We ran PBEsol on Li2Mo2O11Se2 (Pmn2_1) and found that its a is 8.270 Å, its unit cell dimension b is 16.683 Å and its unit-cell parameter c is 19.269 Å.
Experimentally, MoSi2 (I4/mmm) has a = 3.2, c = 7.85 Å (tetragonal). We ran revPBE on tetragonal molybdenum disilicide and found that its a is 3.227 Å and its unit-cell parameter c is 7.896 Å.
Experiment gives CsSnCl3 (Pm-3m) a = 5.589 Å (powder XRD). We ran LDA on cubic CsSnCl3 (Pm-3m) and found that its a is 5.417 Å.
Measurements on SrGe2 (P-3m1) find a = 4.104, c = 5.165 Å (experimental value quoted from Evers et al.). When strontium digermanide (P-3m1) is calculated with HSE06, the a is 4.136 Å and the unit-cell parameter c is 5.161 Å.
Experiment gives Na2WO4 (Fd-3m) a = 9.122 Å (cubic spinel, ceramic, 300 K, powder XRD). When disodium tungstate (Fd-3m) is calculated with BEEF-vdW, the a is 9.271 Å.
Measurements on EuTiO3 (Pm-3m) find a = 3.897 Å (perovskite type). When EuTiO3 (Pm-3m) is calculated with revPBE+D3, the a is 3.900 Å.
In experiments on CaC2 (I4/mmm), a = 3.89, c = 6.38 Å. We ran optB86b-vdW on calcium acetylide (I4/mmm) and found that its a is 3.835 Å and its unit-cell parameter c is 6.367 Å.
Experiment gives GaMo3 (Pm-3n) a = 4.932 Å (cubic). When A15 GaMo3 (Pm-3n) is calculated with LAK, the a is 5.003 Å.
In experiments on Ru2Si3 (Pbcn), a = 10.991, b = 8.905, c = 5.495 Å (diffraction, on the paper's own axes). When Ru2Si3 (Pbcn) is calculated with PBEsol, the a is 11.022 Å, the unit cell dimension b is 8.938 Å and the unit-cell parameter c is 5.517 Å.
In the lab, Mg3(PO4)2 (P21/c) shows a = 5.07 Å (Weissenberg photographs, on the paper's own axes). When farringtonite trimagnesium phosphate (P2_1/c) is calculated with PBEsol, the a is 5.095 Å, the unit cell dimension b is 8.255 Å, the unit-cell parameter c is 8.875 Å and the unit-cell angle β is 120.90 °.
When TiSe2 (P-3m1) is measured, a = 3.54, c = 6.007 Å (hexagonal). When 1T-titanium diselenide (P-3m1) is calculated with r2SCAN, the a is 3.562 Å and the unit-cell parameter c is 6.311 Å.
As measured, Ni3(BO3)2 (Pnnm) has a = 4.459, b = 5.396, c = 8.297 Å (diffraction, on the paper's own axes). We ran revPBE on kotoite-type nickel orthoborate and found that its a is 4.504 Å, its unit cell dimension b is 5.531 Å and its unit-cell parameter c is 8.431 Å.
Experiment gives Li (Im-3m) a = 3.51 Å (bcc, 298 K). When bcc lithium metal is calculated with r2SCAN+rVV10, the a is 3.474 Å.
In experiments on SnZrS3 (Pnma), a = 9.188, b = 3.717, c = 13.839 Å (diffraction, on the paper's own axes). We ran r2SCAN on SnZrS3 (Pnma) and found that its a is 9.466 Å, its unit cell dimension b is 3.742 Å and its unit-cell parameter c is 14.101 Å.
In the lab, CdFe2O4 (Fd-3m) shows a = 8.69 Å (cF56). When spinel cadmium ferrite (Fd-3m) is calculated with PBE+U, the a is 8.833 Å.
When MgCu2SiS4 (Pmn21) is measured, a = 7.563, b = 6.448, c = 6.179 Å (single crystal, single-crystal X-ray diffraction, on the paper's own axes). When MgCu2SiS4 (Pmn2_1) is calculated with revPBE+D3, the a is 7.450 Å, the unit cell dimension b is 6.309 Å and the unit-cell parameter c is 6.120 Å.
Experimentally, TiAl (tetragonal P4/mmm) has a = 2.831, c = 4.067 Å (phase in multiphase Ta-doped Ti-Al alloy, XRD Rietveld refinement). We ran vdW-DF3-opt2 on γ-titanium aluminide (P4/mmm) and found that its a is 2.803 Å and its unit-cell parameter c is 4.055 Å.
Experiment gives La3Si2 (P4/mbm) a = 7.87, c = 4.5 Å. When La3Si2 (P4/mbm) is calculated with PBE, the a is 7.930 Å and the unit-cell parameter c is 4.446 Å.
In the lab, MnPt (P4/mmm) shows a = 2.726, c = 3.712 Å (diffraction). When CuAu-I-type platinum manganese is calculated with optB88-vdW, the a is 2.811 Å and the unit-cell parameter c is 3.702 Å.
In the lab, RhGe (Pnma) shows a = 5.7, b = 3.25, c = 6.48 Å (diffraction, on the paper's own axes). We ran revPBE+D3 on orthorhombic rhodium germanide and found that its a is 5.685 Å, its unit cell dimension b is 3.173 Å and its unit-cell parameter c is 6.494 Å.
Experiment gives PtSn (P63/mmc) a = 4.103, c = 5.428 Å (diffraction). When NiAs-type PtSn (P63/mmc) is calculated with r2SCAN, the a is 4.138 Å and the unit-cell parameter c is 5.484 Å.
In experiments on Zn3P2 (P42/nmc), a = 8.113, c = 11.473 Å (tetragonal). We ran PBEsol on α-zinc phosphide and found that its a is 7.975 Å and its unit-cell parameter c is 11.246 Å.
In the lab, PbSiO3 (P2/c) shows a = 11.195, b = 7.037 Å (single crystal, single-crystal X-ray diffraction, on the paper's own axes). When alamosite (lead metasilicate) is calculated with B3LYP, the a is 11.474 Å, the unit cell dimension b is 7.204 Å, the unit-cell parameter c is 13.304 Å and the unit-cell angle β is 119.83 °.
Measurements on U3Si (I4/mcm) find a = 6.03, c = 8.7 Å (SiU3 type). When tetragonal triuranium silicide is calculated with HSE06+D3, the a is 5.894 Å and the unit-cell parameter c is 8.348 Å.
Experiment gives Cs2ZnGe3Se8 (P212121) a = 7.576, b = 12.619, c = 17.654 Å (293 K, diffraction, on the paper's own axes). We ran LAK on Cs2ZnGe3Se8 (P212121) and found that its a is 7.731 Å, its unit cell dimension b is 12.991 Å and its unit-cell parameter c is 18.102 Å.
Measurements on Pd3Ti (P63/mmc) find a = 5.489, c = 8.964 Å. We ran optB86b-vdW on Ni3Ti-type Pd3Ti and found that its a is 5.506 Å and its unit-cell parameter c is 8.993 Å.
When Ta2Rb3AsS11 (Cc) is calculated with PBEsol, the a is 14.402 Å, the unit cell dimension b is 12.961 Å, the unit-cell parameter c is 9.517 Å and the unit-cell angle β is 98.47 °.
When jamesonite (FePb4Sb6S14) is calculated with HSE06, the a is 4.068 Å, the unit cell dimension b is 19.491 Å, the unit-cell parameter c is 15.853 Å and the unit-cell angle β is 92.24 °.
When KSi2P3 (C2/c) is calculated with SCAN, the a is 10.154 Å, the unit cell dimension b is 10.154 Å, the unit-cell parameter c is 21.060 Å and the unit-cell angle β is 97.00 °.
We ran r2SCAN0 on PbAg7P3S12 (P2_1/c) (remark: it relaxed far from the starting structure) and found that its a is 10.866 Å, its unit cell dimension b is 10.039 Å, its unit-cell parameter c is 21.399 Å and its unit-cell angle β is 118.85 °.
In the lab, AgGaTe2 (I-42d) shows a = 6.301, c = 11.96 Å (chalcopyrite, 298 K). When chalcopyrite silver gallium telluride is calculated with revTPSS, the a is 6.345 Å and the unit-cell parameter c is 12.109 Å.
In the lab, Ta2Sn2O7 (Fd-3m) shows a = 10.48 Å (diffraction). When pyrochlore Ta2Sn2O7 is calculated with AM05, the a is 10.616 Å.